## Mg2Cd2HgTe2Se3 in P1
vdW-DF-cx results
CBM effective mass: 0.11 m_0

## Bi2O2Se in I4/mmm, neutral Se vacancy, 25-atom cell
DFT-LDA results
theoretical widest DOS gap near the Fermi level E_F: 0.340 eV
theoretical E_LUMO − E_HOMO: 0.000 eV

## Nb (niobium) in Im-3m
MACE-MPA-0 (machine-learned potential) results
mean atomic volume: 18.2 Å3/atom
lab value: volume = 17.98 Å³/atom (diffraction)

## gallium indium antimonide Ga2InSb3 in P3m1
DFT (PBEsol) results
mean atomic volume: 30.5 Å3/atom

## AuCuSb2 in P-3m1, (10-10) surface, 14.9 Å film
DFT (PBE) results
work function φ: 4.29 eV

## intermetallic FePt2Ni in P4/mmm
r2SCAN meta-GGA results
remark: not the ground state
mean density of states in a window of roughly ±0.4 eV centred on E_F: 0.585 states/eV per atom
spin polarization near the Fermi level: -50.68 %
maximum local spin moment: 3.406 μ_B

## anatase-type zirconia(110) surface, film thickness 5.7 Å
HSE06@PBE results
electron affinity χ: 2.10 eV
lab value: ZrO2 (phase not stated): electron affinity = 2.5 eV

## Si3Ge5 in P-43m
DFT (PBEsol) results
Debye temperature Θ_D from the average sound velocity: 423.0 K

## gold indium oxide AuInO2 in R-3m
DFT (PBEsol) results
mean density of states in a window of roughly ±0.4 eV centred on E_F: 0.170 states/eV per atom

## LiFeI4 in C2/m
vdW-DF2 results
mean density of states in a window of roughly ±0.2 eV centred on E_F: 0.834 states/eV per atom
spin polarization near the Fermi level: -10.22 %
maximum local spin moment: 3.507 μ_B

## tantalum tungsten selenide TaWSe4 in Cm
r2SCAN+rVV10 results
remark: doubtful: it includes the strain energy of another functional's geometry
enthalpy of formation: -0.74 eV/atom

## diamond cubic Si in Fd-3m, (111) surface, 9.4 Å film, hydrogen-capped
DFT (PBE) results
theoretical E_gap: 1.14 eV
lab value: bulk Si (cubic, Fd-3m): band gap = 1.11 eV